First-principles data

formula & symmetry & system & method & result & experiment \\
\hline
CrOF & Pmn2$_{1}$, No. 31 & - & Boltzmann equation in r2SCAN+U & relative contribution of phonon coherences to the lattice thermal conductivity at 300 K (BTE, r2SCAN+U) 2.00 %; r2SCAN+U BTE mode-averaged phonon linewidth normalized by frequency at 300 K 0.80 % & - \\
ScTaN$_{2}$ & P6$_{3}$/mmc, No. 194 & (10-10) surface & DFT-r2SCAN & γ$_{surf}$ 2.4 J/m2 & - \\
TiV$_{3}$N$_{4}$ & Pm-3m, No. 221 & - & DFT-r2SCAN & magnetic moment per atom 0.0 μB/atom & - \\
MoZn$_{7}$ & Fm-3m, No. 225 & - & DFT-r2SCAN & r2SCAN resistivity of a square wire of width 8 nm at 300 K, including any spin-orbit correction 41.4 micro-ohm cm; r2SCAN Drude scattering time τ of electrons at 300 K, including any SOC correction 14.5 fs; phonon-limited resistivity at 77 K from the Ziman formula (r2SCAN, including any spin-orbit correction) 2.81 micro-ohm cm; r²SCAN intraband plasma frequency with spin-orbit coupling correction, if any 4.42 eV; d ln ρ$_{e}$-ph/dT at T = 300 K (r2SCAN, SOC-corrected where applicable) 0.359 % per K; resistivity along the most resistive direction divided by that along the least resistive (r²SCAN, any spin-orbit correction included) 1.00 & - \\
Ta2N & P-3m1 & - & the Boltzmann equation for a metal (r2SCAN, scaled by Ziman's formula, with PBEsol's spin-orbit correction) & phonon-limited resistivity at 77 K from the Ziman formula (r2SCAN, including any spin-orbit correction) 2.87 micro-ohm cm & - \\
Na2Se2O7 & P-1 & - & DFT-r2SCAN & phononic thermal conductivity κ$_{ph}$ parallel to the crystallographic a axis at 300 K from the BTE at the r2SCAN level 0.81 W m-1 K-1; b-axis lattice thermal conductivity at 300 K from the Boltzmann transport equation with r2SCAN 1.09 W m-1 K-1; κ$_{L}$,c(300 K) from DFT (r2SCAN) + phonon BTE 1.00 W m-1 K-1; phonon mean-free-path at a normalised accumulated thermal conductivity of 0.5 at 300 K (Peierls–Boltzmann equation, r²SCAN) 7.3 nm; lattice contribution to the thermal conductivity at 300 K (directional average, single isotope per element, r2SCAN + BTE) 0.99 W m-1 K-1; 4ph scattering rate Γ$_{4ph}$ normalised by the total rate for heat-carrying modes at 300 K (BTE with r2SCAN force constants) 25.7 % & - \\
Mg$_{2}$Pd$_{5}$Sb & Pbam, No. 55 & - & DFT-r2SCAN & compression modulus 133 GPa & - \\
SnSe$_{3}$ & P2$_{1}$/m, No. 11 & (10-2) surface & r2SCAN+rVV10 & γ$_{surf}$ 0.3 J/m2 & - \\
koutekite (Cu$_{5}$As$_{2}$) & - & - & r2SCAN+rVV10 & intermediate principal plasma energy normalized to the largest 0.98; planar-surface α$_{s}$ 44 %; light transmittance τ$_{v}$ of a layer of thickness 10 nm under daylight illumination 22 %; Q$_{LSP}$ (−ε′/ε″) at 633 nm 0.00; 633 nm reflectivity 44 %; difference in reflectivity between polarization directions at a wavelength of 633 nm 10 points & - \\
Ga2SiS & I-42d & - & QSGW & calculated E$_{gap}$ 2.5 eV & - \\
Mn2CuAl3 & Cmmm & - & DFT-PBEsol & largest phonon-limited transport spin polarisation along any direction 0.00 %; magnitude of the mean spin polarization P of the phonon-limited conductivity 0.00 %; ρ$_{ph}$(300 K) along the most conductive axis 58.40 micro-ohm cm & - \\
ScRhGa$_{3}$ & Pnma, No. 62 & spin-orbit: if heavy & DFT-r2SCAN & logarithmic moment ω$_{log}$ of the Eliashberg spectral function at the r2SCAN level, after any spin-orbit correction 12.0 meV; intrinsic London penetration depth from r²SCAN, with any correction for spin-orbit coupling 70 nm; clean-limit coherence length (r2SCAN, with any SOC correction) 558 nm; r2SCAN λ⟨ω²⟩ with spin-orbit correction where applied 115 meV² & - \\
Zn2InPN4 & Pmn21 & - & AMSET without the carriers' screening of phonons (r2SCAN's bands fitted to HSE06's, with spin-orbit coupling) & μ$_{e}$ (AMSET, 900 K) 31 cm²/(V s); (S²σ)_max (n-type, T = 900 K, AMSET) 4.0 μW/(cm K²); Seebeck coefficient calculated with AMSET at 900 K and an electron concentration of 10¹⁹ cm⁻³ -263 μV K⁻¹; peak n-type ZT at 900 K with an assumed lattice thermal conductivity 0.29; AMSET electron mobility along the second-best axis at 900 K 30 cm²/(V s); Fröhlich scattering rate for electrons in the pristine material at 900 K 169.4 per ps & - \\
CsGaS$_{2}$-mC16 & - & - & DFT-r2SCAN & volume 32 A^3/atom & volume = 30.83 Å³/atom (diffraction) \\
FePd5 & Cmmm & - & DFT-r2SCAN & formation enthalpy -0.1 eV/atom & - \\
HfGeS & P4/nmm, No. 129 & (001) surface & DFT-r2SCAN & E$_{vac}$ − E$_{F}$ 4.5 eV & - \\